{"compound": "Co2 Ni1 Pt1 Si4", "space_group": "Pm, monoclinic", "system": "at 3 gigapascals", "method": "GFN1-xTB (tight binding)", "remark": "doubtful: it relaxed to a cell whose proportions differ from the given one's by over 8%", "volume [Å³/atom]": 13.2}
{"compound": "β-tin Si", "space_group": "I41/amd, tetragonal", "experimental value": "Si (Fd-3m): volume = 20.02 Å³/atom (298 K, diffraction)", "method": "r²SCAN", "volume [Å³/atom]": 15.2}
{"compound": "Ba2 Nb1 O6 Ti1", "space_group": "P4/mmm, tetragonal", "method": "SevenNet-l3i5 (machine-learned potential)", "shear modulus (Hill average) [GPa]": 85.21, "Young's modulus (Hill average) [GPa]": 216.3, "elastic constant C11 [GPa]": 279.0, "elastic constant C12 [GPa]": 98.55, "elastic constant C13 [GPa]": 96.61, "elastic constant C33 [GPa]": 264.5}
{"compound": "Au3 Cu1 Sn4", "space_group": "P2/m, monoclinic", "system": "+3% uniaxial strain parallel to [001]", "method": "PBEsol+D3(BJ)", "density of states within about 0.2 eV of the Fermi level [states/eV per atom]": 0.344}
{"compound": "211 MAX phase V2AlC", "method": "GGA-PBEsol", "density of states within about 0.2 eV of the Fermi level [states/eV per atom]": 0.545}
{"compound": "Mo4 S7 Se1", "space_group": "Cm, monoclinic", "method": "PBE+D3(BJ)", "hole mass (harmonic mean over directions) [m_e]": 0.742}
{"compound": "MgZnO2", "space_group": "C2/m", "system": "-1.2% uniaxial strain along [100]", "method": "GGA-PBEsol", "longest distance from O to its first shell of neighbours [Å]": 2.150, "mean transverse strain [%]": 0.298}
{"compound": "Hf1 Pd1 Si1", "space_group": "Pnma, orthorhombic", "experimental value": "volume = 16.05 Å³/atom (diffraction)", "method": "GGA-PBEsol", "volume [Å³/atom]": 15.7}